Simulation summary

Calculations on LuCd4O(BO3)3 (Cm) with vdW-DF2 yield a volume of 12.7 Å³ per atom. Measurements on it find a volume of 11.77 Å³/atom (293 K, diffraction).